| formula | symmetry | system | functional | remark | result | experimental value |
|---|---|---|---|---|---|---|
| 6H-SiC | P63mc | started as P63mc (form 2) | GGA-PBEsol | - | wavenumber of the lowest-lying optical phonon at the Brillouin zone centre (negative if imaginary) 139.7 1/cm; average high-frequency dielectric constant 7.196; zero-frequency electronic refractive index (directional average) 2.683; birefringence Δn (ne − no) 0.048 | electronic permittivity 6.7 (6H, 300 K), refractive index 2.67 (α, 6H), size of the birefringence 0.043 (6-layer polytype, at 589 nm, Thibault's sodium-light value) |
| InGaSe2 | - | sheet, +2.25% biaxial strain in its plane | DFT-LDA | - | wavenumber of the lowest-lying optical phonon at the Brillouin zone centre (negative if imaginary) 45.73 1/cm | - |
| LiLaSnP2 | Pmmm | - | PET-OMAD-S (machine-learned potential) | - | wavenumber of the lowest-lying optical phonon at the Brillouin zone centre (negative if imaginary) 25.53 1/cm | - |
| InSbSeTe2 | - | sheet, on the lattice of BiSbSeTe2 | GGA-PBEsol | - | wavenumber of the lowest-lying optical phonon at the Brillouin zone centre (negative if imaginary) 25.02 1/cm | - |
| trigonal ZrSiGe2 | P3m1 | - | PET-MAD-S 1.6 (machine-learned potential) | - | wavenumber of the lowest-lying optical phonon at the Brillouin zone centre (negative if imaginary) -33.87 1/cm | - |
| orthorhombic bismuth vanadate | Cmmm | - | MACE-MPA-0 (machine-learned potential) | doubtful: it relaxed to a cell whose proportions differ from the given one's by over 8% | wavenumber of the lowest-lying optical phonon at the Brillouin zone centre (negative if imaginary) -54.84 1/cm | - |
| alpha-nickel(II) sulfide | - | +1.2% biaxial strain in the (0001) plane | PET-OMat-S (machine-learned potential) | - | wavenumber of the lowest-lying optical phonon at the Brillouin zone centre (negative if imaginary) 90.23 1/cm | - |
| cubic ordered Mg0.75Zn0.25O | Pm-3m | - | GGA-PBEsol | - | wavenumber of the lowest-lying optical phonon at the Brillouin zone centre (negative if imaginary) 182.2 1/cm; average high-frequency dielectric constant 3.713; zero-frequency electronic refractive index (directional average) 1.927; birefringence Δn (ne − no) 0.000 | - |